Simulation summary

ZrN in I4/mmm by DFT (PBE) → volume 12 Å³ per atom; vs measured: ZrN (Fm-3m): volume = 11.99 Å³/atom (diffraction)
tellurobismuthite (Bi$_2$Te$_3$) by r²SCAN+rVV10 → volume 35 Å³ per atom; vs measured: volume = 33.95 Å³/atom (diffraction)
CdI2-type MgCl$_2$ by PET-OMAD-S+D3(BJ) (machine-learned potential) → volume 21 Å³ per atom; vs measured: volume = 22.68 Å³/atom (diffraction)
Ruddlesden-Popper Ba$_2$ZrO$_4$ by MACE-MPA-0 (machine-learned potential) → volume 18 Å³ per atom; vs measured: volume = 17.16 Å³/atom (diffraction)
Ni3Sn4 in C2/m by r2SCAN meta-GGA → volume 18 Å³ per atom; vs measured: volume = 17.86 Å³/atom (diffraction)
ScAl$_2$N$_3$ in Cmc2$_1$ by DFT (PBEsol) → volume 11 Å³ per atom
ordered In$_{0.5}$Al$_{0.5}$N in Cm by PET-OMat-S (machine-learned potential) → volume 13 Å³ per atom
orthorhombic NbMo₂ReS₈ in Pmm2 by r²SCAN+D3(BJ) → volume 18 Å³ per atom
C14 HfAl$_2$ by r2SCAN meta-GGA → volume 17 Å³ per atom
Hf3W3C2N4 in P321 by r2SCAN meta-GGA → volume 11 Å³ per atom
AlGa$_2$N$_3$ in Cmc2$_1$ by PBE+D3(BJ) → volume 11 Å³ per atom
SnPb2GeSe4 in P4/mmm by r2SCAN meta-GGA → volume 27 Å³ per atom